Simulation summary

We ran PET-OMAD-S (machine-learned potential) on ZrNiSi2 (P4/nmm, no. 129) and found that its Hill-averaged shear modulus G_H is 89.66 GPa, its modulus of elasticity (Hill average) is 220.8 GPa, its C11 is 237.0 GPa, its C12 is 90.90 GPa, its C13 is 98.73 GPa and its C33 is 186.5 GPa. When NaNCO (R3m, no. 160) is calculated with HSE, the cell parameter a is 3.647 Å, the cell parameter along the c axis is 15.10 Å, the density ρ is 1.862 g/cm^3 and the ⟨d_NN⟩ is 1.510 Å. Experiment gives it a = 3.576, c = 15.1 Å and a density of 1.937 g/cm³ (F5_1 type). When ordered In1.5Ga0.5S1.5Se1.5 (R3, no. 146) ((0001)-plane biaxial strain: -3%) is calculated with HSE12, the strain-induced change in total energy is 21.62 meV/atom and the avg. in-plane stress (+ = tension) is -5.236 GPa. We ran r²SCAN on CrTiSi3C5 (P3m1, no. 156) ((0001)-plane biaxial strain: -1%) and found that its minimum optical phonon frequency ω_min at the Γ point (imaginary modes negative) is 82.65 cm⁻¹. When Mn2CoAl (F-43m) (+3% shear strain between [110] and [001]) is calculated with PBEsol+DMFT, the largest screened d-shell local moment in the paramagnetic phase is 3.158 Bohr magnetons and the largest instantaneous d-electron local moment is 3.414 Bohr magnetons. When HfPt5 (Cmmm, no. 65) is calculated with SevenNet-0 (machine-learned potential), the incompressibility is 201 GPa. When LiAlTe2O8 (C2/m) is calculated with r²SCAN, the density ρ is 4.626 g/cm^3, the ⟨d_NN⟩ is 1.834 Å, the cell parameter a is 8.441 Å, the b-axis lattice constant is 5.539 Å, the cell parameter along the c axis is 6.411 Å and the cell angle beta (conventional cell) is 92.45 °. When Pt2InF8 (C2/m, no. 12) ((010)-plane biaxial strain: +1%) is calculated with r²SCAN, the cell parameter a is 8.528 Å, the b-axis lattice constant is 6.934 Å, the cell parameter along the c axis is 5.845 Å, the density ρ is 6.411 g/cm^3, the ⟨d_NN⟩ is 1.982 Å and the minimum first-shell coordination distance d_min of Pt is 1.933 Å. When ordered Zn0.25Cd0.25Hg0.5S (I-4, no. 82) is calculated with HSE, the computed E_g is 1.41 eV. We ran r²SCAN on orthorhombic nickel monogermanide (Pnma, no. 62) ((010)-plane biaxial strain: -0.8%) and found that its cell parameter a is 5.241 Å, its b-axis lattice constant is 3.499 Å, its cell parameter along the c axis is 5.764 Å, its density ρ is 8.254 g/cm^3, its ⟨d_NN⟩ is 2.319 Å and its minimum first-shell coordination distance d_min of Ge is 2.319 Å. Experimentally, NiGe (Pnma) has a = 5.4, b = 3.45, c = 5.85 Å (powder, X-ray diffraction, on the paper's own axes). We ran r²SCAN on strontium disulfide (C2/c, no. 15) and found that its volume is 25.7 Å^3/atom. When GeSiCSn (P3m1, no. 156) (at 10 gigapascals) is calculated with MS2, the mean density of states in a window of roughly ±0.2 eV centred on E_F is 0.026 states/eV per atom. When SrZnO2 (Pnma) (at 8 GPa) is calculated with DD-r²SCANH, the computed direct gap E_g,dir is 5.222 eV. Experiment gives SrZnO2 (Pnma) a band gap of 3.95 eV (nanostructure, optical absorption edge). When BaSr5SSe3Te2 (Cm, no. 8) (uniaxial strain ∥ [100]: -2.4%, transverse dimensions constant) is calculated with GGA-PBEsol (remark: without LO-TO splitting), the highest-frequency Γ mode without LO–TO splitting is 190 cm⁻¹. We ran r²SCAN on NaAlPH (P6_3mc, no. 186) (at 7.5 gigapascals) and found that its volume is 15.0 Å^3/atom. We ran r²SCAN+D3(BJ)-ATM on Na2HgSiS3Se (Cm, no. 8) (remark: doubtful) and found that its reciprocal of the direction-averaged inverse hole effective mass is 1.107 m_0. When Pb3CdSnS5 (R3m) (+1% uniaxial strain along [0001]) is calculated with HSE, the volume is 24.9 Å^3/atom. We ran rVV10 on InSbS3 (Cmc2_1, no. 36) and found that its minimum optical phonon frequency ω_min at the Γ point (imaginary modes negative) is 20.96 cm⁻¹. We ran GGA-PBEsol on alpha-cristobalite GeO2 (P41212) (+2.25% uniaxial strain along [100], other dimensions held) and found that its strain-induced change in total energy is 0.973 meV/atom and its uniaxial stress (tension positive) is 0.929 GPa. When AlNbO4 (I-4m2) (+1% biaxial strain in the (001) plane) is calculated with r²SCAN, the out-of-plane strain ε_⊥ for the (001) orientation is -1.066 %. We ran GGA-PBEsol on BaAu2O4 (I41/a) (+2.4% uniaxial strain along [001]) and found that its volume is 15.1 Å^3/atom. Experimentally, unstrained BaAu2O4 (I41/a) has a volume of 15.14 Å³/atom (diffraction). We ran WC on BaLaPt2Bi2 (P-3m1, no. 164) (in the BaLaNi2Bi2 lattice) and found that its mean density of states in a window of roughly ±0.2 eV centred on E_F is 0.399 states/eV per atom. When TiNbGe4 (F222, no. 22) is calculated with r²SCAN+SOC, the mean density of states in a window of roughly ±0.2 eV centred on E_F is 0.333 states/eV per atom. When ordered Ba0.5Sr0.5La2CdO5 (I422, no. 97) (in the BaSrLa4Zn2O10 lattice) is calculated with PBEsol+U, the computed direct gap E_g,dir is 2.808 eV. When La2InGe (Amm2, no. 38) is calculated with AM05, the computed E_g is 0.00 eV. When ordered GaP0.2As0.8 (I-4m2, no. 119) is calculated with r²SCAN, the density ρ is 5.075 g/cm^3, the ⟨d_NN⟩ is 2.429 Å, the cell parameter a is 3.979 Å, the cell parameter along the c axis is 28.07 Å and the average distance from the Ga site to its 4 nearest neighbors is 2.435 Å. We ran r²SCAN on La3P2Se (Immm, no. 71) and found that its minimum optical phonon frequency ω_min at the Γ point (imaginary modes negative) is 92.29 cm⁻¹. We ran PBEsol+SOC on DyIrSi3 (I4mm, no. 107) and found that its magnetic moment is 0.90 μ_B/atom. We ran HSE on CoTe5 (P2/m, no. 10) (remark: doubtful: it relaxed to a cell whose proportions differ from the given one's by over 8%) and found that its minimum optical phonon frequency ω_min at the Γ point (imaginary modes negative) is -65.33 cm⁻¹. When Pb2FeO2F2 (I4/mmm, no. 139) is calculated with HSE, the incompressibility is 99 GPa. When In7N3Sb4 (R3, no. 146) (at 6 gigapascals) is calculated with HISS+SOC, the volume is 22.4 Å^3/atom. We ran r²SCAN on Ta3Pd (Pm-3n, no. 223) and found that its bulk resistivity at room temperature is 95.5 micro-ohm cm.